Task: estimate the SevenNet-l3i5 (machine-learned potential) result for bromellite (BeO).
Answer: volume 7.0 Å³/atom
Experiment gives it a volume of 6.90 Å³/atom (diffraction).

Q: What does DFT-PBE give for B3 BeTe (under biaxial strain of +2.25% in the (001) plane)?
A: The direction-averaged optical dielectric constant is 7.506, the direction-averaged n(0) is 2.740 and the optical birefringence (extraordinary minus ordinary) is -0.051.
When unstrained BeTe (F-43m) is measured, the electronic permittivity is 6.9 and the refractive index is 2.65 (at 589 nm).

Q: What does DFT-PBEsol give for L12 Ag₃Mg (Pm3̄m) (under biaxial strain of -1.6% in the (001) plane)?
A: The phonon resistivity ρ_ph perpendicular to c at T = 300 K is 3.029 μΩ-cm, the phonon-limited resistivity along the c axis at 300 K is 2.874 μΩ-cm, the electron-phonon mass enhancement parameter λ is 0.179 and the electronic mean free path at T = 300 K is 29.40 nm.

Q: What does DFT-PBEsol give for VTiSi₂ (P4/mmm)?
A: The density of electronic states g(E) within roughly 0.2 eV on either side of the Fermi level is 0.750 states/eV per atom, the ⟨v_F⟩ is 2.819 10⁵ m/s, the C11 is 171.7 GPa, the C12 is 185.6 GPa, the C13 is 46.20 GPa and the C33 is 314.3 GPa.

Task: estimate the PET-OMAD-S (machine-learned potential) result for Al₂CuIr (P4/mmm).
Answer: Voigt–Reuss–Hill shear modulus 71.98 GPa, aggregate Young's modulus Y (VRH) 189.1 GPa, C11 246.8 GPa, C12 122.3 GPa, C13 148.9 GPa and C33 193.7 GPa

Q: What does GW (G0W0 from PBE) give for Rb2PbCl6 (Fm-3m)?
A: The calculated energy band gap is 2.87 eV.

Q: What does GW (G0W0 from PBE) give for MgNaAs (P4/nmm) (under biaxial strain of +2% in the (001) plane)?
A: The calculated energy band gap is 1.80 eV.

Q: What does HSE06@PBE give for GaN?
A: The calculated energy band gap is 3.20 eV.
In experiments on it, the band gap is 3.4 eV (hexagonal).